{"formula": "ScMg3Pt4", "sg": "Pmma", "xc": "DFT-r2SCAN", "G-modulus [GPa]": 38, "E [GPa]": 104}
{"formula": "PdCuGe", "sg": "P-62m", "xc": "DFT-r2SCAN", "computed bandgap [eV]": 0.00}
{"formula": "NbWO2Cl4", "sg": "Cm", "xc": "optB86b-vdW", "computed bandgap [eV]": 0.00}
{"formula": "ErNbRu2", "sg": "Fm-3m", "xc": "DFT-HSE06", "remark": "4f levels left out", "computed bandgap [eV]": 0.00}
{"formula": "Tc7N", "sg": "R-3", "xc": "DFT-r2SCAN", "E_form [eV per atom]": -0.07}
{"formula": "Si2As", "sg": "R-3m", "xc": "r2SCAN+rVV10", "cell volume per atom [Å³ per atom]": 22.0}
{"formula": "ReAlGe", "sg": "P4/nmm", "xc": "r2SCAN with the gap of HSE06, with independent particles", "thin-film extinction coefficient (k) at λ = 193 nm": 3.70, "film n at 193 nm": 2.98, "thickness giving an optical density (OD) of 3 at a wavelength of 193 nm [nm]": 26}
{"formula": "(010) aluminum arsenate surface", "sg": "Cmmm", "xc": "DFT-r2SCAN", "valence band maximum below the vacuum level [eV]": 7.94}
{"formula": "SnIF", "sg": "P21", "xc": "DFT-r2SCAN", "mass per unit volume [g/cm3]": 5.02, "energy relative to the most stable decomposition products [meV/atom]": 25, "cohesion energy [eV per atom]": 3.25}
{"formula": "lithium niobite (LiNbO2)", "xc": "DFT-r2SCAN", "cell volume per atom [Å³ per atom]": 9.5, "lab value": "volume 9.66 Å³/atom (diffraction)"}
{"formula": "CaAlO(BO3)", "sg": "Cccm", "xc": "DFT-r2SCAN", "E_form [eV per atom]": -3.14}
{"formula": "NaAg3Bi2Ni4V6O24", "sg": "C2/c", "xc": "r2SCAN+U", "G-modulus [GPa]": 46, "E [GPa]": 121}
{"formula": "CsBa2Ir", "sg": "Cmcm", "case": "(041) surface", "xc": "r2SCAN+rVV10", "work function [eV]": 2.19}
{"formula": "delafossite copper indium oxide", "xc": "DFT-HSE06", "computed minimum direct band gap [eV]": 2.68}
{"formula": "dysprosium nickel borocarbide", "sg": "I4/mmm", "xc": "DFT-r2SCAN", "cell volume per atom [Å³ per atom]": 10.7}
{"formula": "WMoSe2S2", "sg": "Pmc21", "case": "temperature: 300", "xc": "Boltzmann equation in r2SCAN+rVV10", "lattice thermal conductivity (κ_xx + κ_yy + κ_zz)/3 at 300 K (r2SCAN, BTE) [W/(m·K)]": 42.96, "lattice thermal conductivity along the least conductive direction at 300 K (dispersion-corrected r2SCAN) [W/(m·K)]": 3.32, "max/min LTC anisotropy at 300 K (DFT-r2SCAN + BTE)": 21.76, "mode-averaged phonon linewidth normalized by frequency at 300 K in r2SCAN with van der Waals corrections [%]": 0.2, "coherence fraction κ_C/(κ_P + κ_C) at 300 K from r2SCAN BTE calculations [%]": 0.00}